Computed values

Q: What does SevenNet-0 (machine-learned potential) give for rhombohedral Ti3ZrS8 in R-3m, #166?
A: The Debye temperature (elastic) is 317.7 K.

Q: What does r²SCAN give for MoW3N8 in P-6m2?
A: The harmonic average of the effective mass of holes over crystal directions is 0.435 m0, the maximum zone-centre vibrational frequency of the computational cell is 1085 cm-1 and the MoN2–WN2 mixing energy (P-6m2 endmembers as reference) is -1.354 meV atom⁻¹.

Q: What does GGA-PBEsol give for tetragonal TlCd2AgSe4 in I-42m, #121?
A: The wavenumber of the lowest-lying optical phonon at the Brillouin zone centre (negative if imaginary) is 33.59 cm-1, the mean κ_lat (T = 300 K) is 2.826 W/(m K), the lattice thermal conductivity κ⊥ (normal to c) at room temperature is 2.794 W/(m K), the lattice contribution to the c-axis thermal conductivity at room temperature is 2.888 W/(m K) and the average lattice thermal conductivity of the isotopically pure crystal at room temperature is 2.844 W/(m K).

Q: What does MACE-MPA-0 (machine-learned potential) give for K2Pb2O3 in I213?
A: The formation energy from the elements is -1.38 eV atom⁻¹.

Q: What does r²SCAN give for orthorhombic InAl2Y6Zn3 in Immm, #71?
A: The formation energy from the elements is -0.47 eV atom⁻¹.

Q: What does GGA-PBEsol give for hexagonal Y2TlCsSe4 in P-6m2, #187 (remark: without LO-TO splitting)?
A: The maximum zone-center phonon frequency (no LO-TO splitting) is 224 cm-1.

Task: estimate the r2SCAN+D3(BJ) result for monoclinic Ac2NTeI in C2/m, #12.
Answer: average volume per atom 34.2 A^3/atom

Q: What does r²SCAN give for tetragonal Pt2ZrMgSr in I-4m2, #119 (at the lattice parameters of SrMgTiPt2)?
A: The mean density of states in a window of roughly ±0.2 eV centred on EF is 0.761 states/eV per atom, the intraband plasma frequency ωp (isotropic average) is 3.365 eV, the basal-plane Drude plasma energy ħω_p is 3.412 eV, the ħω_p,c is 3.269 eV, the direction-averaged ρλ is 16.61 10⁻¹⁶ Ω m² and the bulk resistivity × MFP, basal plane is 15.88 10⁻¹⁶ Ω m².

Task: estimate the GGA-PBEsol result for cubic AuLaF6 in Fm-3m, #225.
Answer: average distance from each atom to its closest neighbor 2.131 Å, unit-cell parameter a 8.797 Å and average La-site bond length (6 nearest neighbors) 2.291 Å

Q: What does r²SCAN give for orthorhombic Ni3Sr2 in Immm, #71?
A: The wavenumber of the lowest-lying optical phonon at the Brillouin zone centre (negative if imaginary) is 92.49 cm-1.

Task: estimate the GGA-PBEsol result for monoclinic ThAg2Cs2S4 in C2/m, #12.
Answer: wavenumber of the lowest-lying optical phonon at the Brillouin zone centre (negative if imaginary) 44.43 cm-1, relative permittivity εr (electronic contribution, averaged over directions) 5.746 and static refractive index n(0) averaged over directions 2.397

Task: estimate the LDA result for rhombohedral ZnCd2CaTe4 in R3m, #160.
Answer: harmonic average of the effective mass of holes over crystal directions 0.340 m0

Q: What does r²SCAN give for ScGa5N6 in P3m1?
A: The computed energy band gap is 2.47 eV.

Task: estimate the HSE result for tetragonal PdMn2Ti3 in P4/mmm, #123.
Answer: mean density of states in a window of roughly ±0.2 eV centred on EF 0.170 states/eV per atom

Q: What does HSE give for tetragonal GaCdPt2 in P4/mmm, #123 (remark: doubtful: it includes the strain energy of another functional's geometry)?
A: The formation energy from the elements is -0.64 eV atom⁻¹.

Task: estimate the GGA-PBEsol result for tetragonal SnIn2ZnSb4 in I-42m, #121.
Answer: bulk modulus 45 GPa

Task: estimate the HSE result for trigonal AuAg2Li3At6 in P31m, #157.
Answer: average volume per atom 37.5 A^3/atom

Q: What does LDA give for orthorhombic MgCa4Te2S3 in Imm2, #44?
A: The average volume per atom is 24.4 A^3/atom.

Task: estimate the HISS result for trigonal GaTaTiC in P-3m1, #164 (+3% biaxial strain parallel to (0001), zero out-of-plane strain).
Answer: computed energy band gap 0.00 eV

Q: What does vdW-DF2 give for trigonal Al3ScN4 in P3m1, #156 (+1% (0001) biaxial strain)?
A: The E_strain is 2.427 meV atom⁻¹ and the average of the two in-plane principal stresses (tension taken as positive) is 3.323 GPa.

Q: What does MACE-MPA-0 (machine-learned potential) give for BaLa2HfO6 in R3?
A: The second-order elastic constant C44 is 34.38 GPa, the Poisson's ratio (Hill) is 0.335, the polycrystalline P-wave velocity is 4.828 km/s, the transverse sound velocity vt of the polycrystalline aggregate is 2.407 km/s and the Debye temperature (elastic) is 311.1 K.

Q: What does r2SCAN+rVV10 give for AlYGaSn in Pmmm?
A: The average volume per atom is 21.2 A^3/atom.

Experiment gives unstrained BeSe (F-43m) a band gap of 4.2 eV.
Task: estimate the r²SCAN result for B3 BeSe (+3% (001) biaxial strain).
Answer: computed energy band gap 2.80 eV

Task: estimate the GGA-PBEsol result for cubic RhTi3 in Fm-3m, #225 (remark: not the ground state).
Answer: formation energy from the elements -0.37 eV atom⁻¹

In experiments on unstrained CdSe (P63mc), the volume is 28.05 Å³/atom (diffraction).
Task: estimate the PET-MAD-S 1.6 (machine-learned potential) result for CdSe in Fm-3m (+1.2% biaxial strain in the (110) plane).
Answer: average volume per atom 23.2 A^3/atom

When PbZrO3 (Pbam) is measured, the static permittivity is 110 (ceramic, 293 K, at 1 MHz).
Q: What does r²SCAN give for rhombohedral PbZrO3 in R3m (remark: doubtful: two programs disagree under PBEsol)?
A: The static dielectric constant κ is 41.5.

Q: What does DD-PBE0 give for Cu2ZnSiS2Se2 in Fmm2 (at 4 GPa)?
A: The computed energy band gap is 1.99 eV.

Q: What does r2SCAN+rVV10 give for NiCoGe2Si2 in R3m?
A: The average volume per atom is 13.7 A^3/atom.

Q: What does vdW-DF give for tetragonal Rh3Sc2Ca in P4/mmm, #123?
A: The mean density of states in a window of roughly ±0.2 eV centred on EF is 0.401 states/eV per atom.

In experiments on unstrained Fe0.5Ni0.5 (alloy, Fm-3m), the saturation moment per atom is 1.65 μB (magnetisation).
Q: What does LDA give for L10 NiFe in P4/mmm (+0.5% biaxial strain in the (110) plane)?
A: The magnetic moment is 1.61 μB per atom.

Task: estimate the HSE result for hexagonal Mg4Se3S in P6_3mc, #186.
Answer: computed energy band gap 3.85 eV

Task: estimate the MACE-MPA-0 (machine-learned potential) result for monoclinic Al4TaTi3 in C2, #5.
Answer: average volume per atom 16.3 A^3/atom